Calculated properties

rock-salt PbSe (space group Fm-3m), started as Pnma by rev-vdW-DF2 => energy relative to the rocksalt structure 2.45 meV/atom
ordered Ta₀.₂₅Nb₀.₇₅N (space group P6̄m2, #187), uniaxial strain ∥ [0001]: +1.5%, transverse dimensions constant by PW91 => calculated band gap 0.0 eV
PbGeCTe (space group R3m) by rVV10 => mean Fermi velocity 3.256 10⁵ m/s
ordered Ge₀.₅Si₀.₅O₂ (space group Cmmm, #65) by PBE0@PBE => calculated band gap 5.9 eV
AlGaO₃ (space group Cm, #8), (001)-plane biaxial strain: +2.25% by DFT (PBE) (remark: doubtful: it includes the strain energy of another functional's geometry) => energy relative to the unstrained cell 0.357 meV/atom
hcp palladium (space group P6₃/mmc, #194) by DFT (PBE) => elastic constant C33 250.4 GPa, elastic constant C44 26.50 GPa, Poisson's ratio (Hill average) 0.404, longitudinal speed of sound in a polycrystal 4.314 km/s, transverse speed of sound in a polycrystal 1.734 km/s, elastic Debye temperature 235.2 K; vs experiment: Pd (Fm-3m): longitudinal speed of sound 4.68 km/s (polycrystal); Pd (fcc, Fm-3m): Poisson's ratio 0.39 (298 K, annealed), transverse speed of sound 1900 m/s, or 1.9 km/s, Debye temperature 283 K (0 K, calorimetric)
Sr₂RhO₄ (distrontium rhodate) (space group I4/mmm, #139), under 10 GPa by PET-OMat-S (machine-learned potential) => volume 13 Å³/atom
ordered Rb₂S₀.₅Te₀.₅ (space group R3̄m, #166) by PET-MAD-S 1.6 (machine-learned potential) => formation energy -1.2 eV/atom
C₁₀Si₈SnTa (space group R3m, #160) by DFT (PBEsol) => density 4.765 g/cm³, mean distance to the nearest neighbour 1.907 Å, lattice constant a 3.151 Å, lattice constant c 78.35 Å, mean distance from the Ta site to its 4 nearest neighbours 2.057 Å
CuNi₂Ru₂ (space group C2/m, #12), (100)-plane biaxial strain: -0.8% by MACE-MPA-0 (machine-learned potential) => volume 12 Å³/atom
MgP₂Ru (space group R3m, #160) by SevenNet-l3i5 (machine-learned potential) => volume 21 Å³/atom
CdPbS₂ (space group P4/mmm, #123) by DFT (PBE) => volume 24 Å³/atom
Bi₃In₅ (space group I4/mcm, #140) by DFT (PBE) => volume 30 Å³/atom
Cs2MnS2 (space group Ibam), +1.5% uniaxial strain along [001] by DFT (PBEsol) => lattice constant a 7.179 Å, lattice constant b 13.71 Å, lattice constant c 6.486 Å, density 4.005 g/cm³, mean distance to the nearest neighbour 2.860 Å, shortest distance from Cs to its first shell of neighbours 3.523 Å; vs experiment: Cs2MnS2 (Ibam): a = 7.589, b = 13.781, c = 6.414 Å (diffraction, on the paper's own axes)
beta-Ga2O3 (space group C2/m) by DFT (PBEsol) => calculated band gap 2.2 eV; vs experiment: band gap 4.9 eV (bulk)
LaPd₂Sn (space group P4/mmm, #123) by PET-MAD-S 1.6 (machine-learned potential) => bulk modulus 82 GPa
2H-aluminum nitride, -1% uniaxial strain parallel to [0001] by PBE0 => calculated band gap 6.3 eV; vs experiment: unstrained AlN (wurtzite, P63mc): band gap 6.2 eV (300 K, direct)
antifluorite magnesium plumbide by r2SCAN meta-GGA => bulk modulus 41 GPa; vs experiment: bulk modulus 38.6 GPa (Voigt average from measured stiffnesses)
α-LiNOSi, -3.6% uniaxial strain parallel to [010] by vdW-DF-C09 => mean electron effective mass 0.48 m_e
olivine-type GdGeNaO₄ by PBE+U => formation energy -2.8 eV/atom
Br₆FeV, two-dimensional crystal by DFT (PBEsol) (remark: not the ground state) => work function 5.7 eV
AsLaP₂ (space group C2/m, #12) by DFT (PBE) => volume 22 Å³/atom
MgO₄SrV (space group I4mm, #107) by BLYP => density of states within about 0.2 eV of the Fermi level 0.324 states/eV per atom, spin polarisation near the Fermi level 84.45 %, largest spin moment on one atom 0.784 μB
AgAs₂AuBa₂ (space group P6̄m2, #187) by revPBE (remark: doubtful) => density of states within about 0.2 eV of the Fermi level 0.044 states/eV per atom